Computed values

According to r2SCAN meta-GGA, AlGa2InSb4 (R3m) (biaxially strained by -3% in the (0001) plane) has a perpendicular strain ε⊥ along the (0001) normal of 1.550 %.
At the r2SCAN meta-GGA level, O6SnSr2Zr (I4/m) (biaxially strained by +0.75% in the (001) plane) shows an effective mass of electrons of 0.53 m_0.
According to MACE-MPA-0 (machine-learned potential), a sheet of CdO has a min. optical phonon freq. at Γ (imag. as negative) of 72.24 cm-1.
At the SevenNet-l3i5 (machine-learned potential) level, MnSb (manganese antimonide) (P63/mmc) (input structure: wurtzite (B4)) shows a volume of 26.6 Å^3/atom. Measurements on MnSb (P63/mmc) find a volume of 21.42 Å³/atom (diffraction).
At the DFT-LDA level, AsGaInSb (P3m1) (biaxially strained by -1.6% in the (10-10) plane) shows a N(E) within ~0.2 eV of EF of 0.102 states/eV per atom, a strain energy of 5.020 meV per atom and an average of the two in-plane principal stresses (tension taken as positive) of -1.713 GPa.
At the PET-OMat-S (machine-learned potential) level, CuFeSi2 (Pmn21) (external pressure of 6 GPa) shows a volume of 11.9 Å^3/atom.
According to PET-OMat-S (machine-learned potential), Co2PtNi2 (R-3m) (+1.6% biaxial strain in the (0001) plane) has a strain energy of 8.164 meV per atom and an average of the two in-plane principal stresses (tension taken as positive) of 6.546 GPa.
According to PBE+U, F6Fe2Hg2O (Fd-3m) has a volume of 14.0 Å^3/atom.
According to rev-vdW-DF2, SnO (tin monoxide) (Pmn21) has a unit cell dimension a of 3.365 angstrom, a b of 5.864 angstrom, a ρ_calc of 5.873 g cm⁻³ and a mean nearest-neighbour distance of 2.149 angstrom. Experiment gives SnO (tetragonal, PbO (red) type, P4/nmm) a density of 6.4 g/cm³ (X-ray).
According to DFT-LDA, CaPt5 (P6/mmm) (biaxially strained by -1% in the (11-20) plane) has a calculated band gap of 0.00 eV.
At the HSE06@PBE level, ordered W0.75Mo0.25S2 (P-6m2) shows a calculated Eg (direct) of 2.053 eV. In experiments on W0.75Mo0.25S2 (alloy, P63/mmc), the band gap is 2.27 eV (1 layer, 300 K, scanning tunnelling spectroscopy).
According to DFT (PBE), ordered InAs0.5Sb0.5 (P3m1) (+1.5% strain applied along the [0001] axis) has a volume of 33.0 Å^3/atom.
At the HSE03 level, SnC (P63mc) (-1.5% uniaxial strain along [1-100]) shows a calculated band gap of 1.56 eV.
At the PBE+U level, Al3B3Gd (P63/mmc) shows a net spin moment of 0.00 μB per atom.
At the HSE06@PBE level, GeO6SnZn2 (R3) shows a calculated Eg (direct) of 4.110 eV.
According to SevenNet-0 (machine-learned potential), La2NbO8V (I-4) has a min. optical phonon freq. at Γ (imag. as negative) of 93.49 cm-1.